DFT results

According to DFT (PBEsol), tetragonal Zr4TiN5 (I4/m) has a bulk modulus of 270 GPa.
According to DFT (PBEsol), a neutral S-site vacancy (V_S) in a sheet of Ta2CS2 (relative to the pure elements, supercell of 35 atoms) has a formation energy of 2.3 eV.
At the r2SCAN+D3(BJ)+SOC level, monoclinic RbZnI3 (C2/m) shows a mean electron effective mass of 0.39 electron masses.
At the hybrid DFT (HSE06) level, a Ta-for-Te substitution (Ta_Te) in rhombohedral Na2SiTeO6 (R3) (1-in-4 replacement) shows a lattice constant a of 5.011 Å, a lattice constant c of 15.88 Å, a mean distance from the doped site to its 6 nearest neighbours of 1.969 Å and a change in volume per atom of 0.866 %.
At the hybrid DFT (HSE06) level, monoclinic Zr4Pd4SnGeSi2 (Pm) shows a volume of 19 Å³ per atom.
At the optB88-vdW level, Sr substituting for Ba in BaMgAu (P-6m2) (1 in 8) (remark: doubtful: it includes the strain energy of another functional's geometry) shows a substitution energy of 0.0 eV.
According to DFT (PBEsol), tetragonal BaPtIn3 (100) (I4mm) (d_slab = 4.8 Å) has a density of states within about 0.2 eV of the Fermi level of 0.785 states/eV per atom.
At the PBEsol+DMFT level, trigonal ScMnGe (P31m) shows a largest lasting moment of a d shell in the paramagnet of 3.172 μB and a largest instantaneous moment of a d shell of 3.408 μB.
According to DFT (PBEsol), Heusler TaNi2Ga (110) (d_slab = 10.4 Å) has a density of states within about 0.2 eV of the Fermi level of 0.688 states/eV per atom.
According to hybrid DFT (HSE06), a Bi-for-Sn substitution (Bi_Sn) (site 2 of 2) in orthorhombic K3AuSn4 (Pmmn) (1-in-16 replacement) has a substitution energy of 0.2 eV.
According to DFT (r2SCAN), Ta3Sn (Pm-3n) has a volume of 19 Å³ per atom. In experiments on it, the volume is 18.36 Å³/atom (diffraction).
At the DFT (PBEsol) level, a Zr-for-Ga substitution (Zr_Ga) in spinel ZnGa2O4 (Fd-3m) (1-in-8 replacement) shows a substitution energy of -1.7 eV.
According to DFT (r2SCAN), Si substituting for Ga in PtAuGa2 (P-3m1) (8.33% Si) has a lattice constant a of 3.877 Å, a lattice constant c of 5.423 Å, a mean distance from the doped site to its 6 nearest neighbours of 2.499 Å and a change in volume per atom of -1.340 %.
According to HISS, a (110) film of MgSc2Ir (about 9 Å thick (on the ordered crystal's own axes), with Ru for the outermost Ir) (remark: doubtful) has a density of states within about 0.2 eV of the Fermi level of 0.725 states/eV per atom.
At the DFT (r2SCAN) level, a thin film exposing the (110) face of PdNi4 (roughly 8 Å in thickness, a {210} face of the cubic parent, outermost nickel substituted with platinum) shows a density of states within about 0.2 eV of the Fermi level of 1.119 states/eV per atom, a spin polarisation near the Fermi level of -70.26 % and a largest spin moment on one atom of 0.969 μB.
According to DFT (r2SCAN), tetragonal ZrTi2N3 (I4/mmm) has a density of states within about 0.4 eV of the Fermi level of 0.396 states/eV per atom.
According to hybrid DFT (HSE06), monoclinic Ba2Bi2O2Te3 (C2/m) (remark: doubtful) has a mean electron effective mass of 0.26 electron masses.
At the TM level, B1 USb (001) (d_slab = 12.2 Å) shows a net magnetic moment of 1.3 μB per atom.
According to HISS, tetragonal BaCuCrAs2 (100) (I-4m2) (d_slab = 4.1 Å) has a largest spin moment on one atom of 3.517 μB.
According to hybrid DFT (HSE06), monoclinic Rb2TeO2F4 (110) (C2/m) (d_slab = 15.6 Å) has a surface energy of 0.2 J/m².
At the BEEF-vdW level, tetragonal TiPtNiZn (I-4m2) (remark: doubtful: the average over energy may be far from the value at the Fermi level itself, and can even change the other way) shows a density of states within about 0.4 eV of the Fermi level of 0.698 states/eV per atom.
According to hybrid DFT (HSE06), rhombohedral La2Pd6B (0001) (R-3m) (d_slab = 15.4 Å) (remark: doubtful: it includes the strain energy of another functional's geometry) has a surface energy of 0.9 J/m².
According to hybrid DFT (HSE06), a (010) film of Tl4InI5 (about 10 Å thick, with Na for the outermost In) has an ionization potential of 5.3 eV.
At the DFT (LDA) level, Au4In5Sn3 (Fmm2) shows a density of states within about 0.4 eV of the Fermi level of 0.362 states/eV per atom.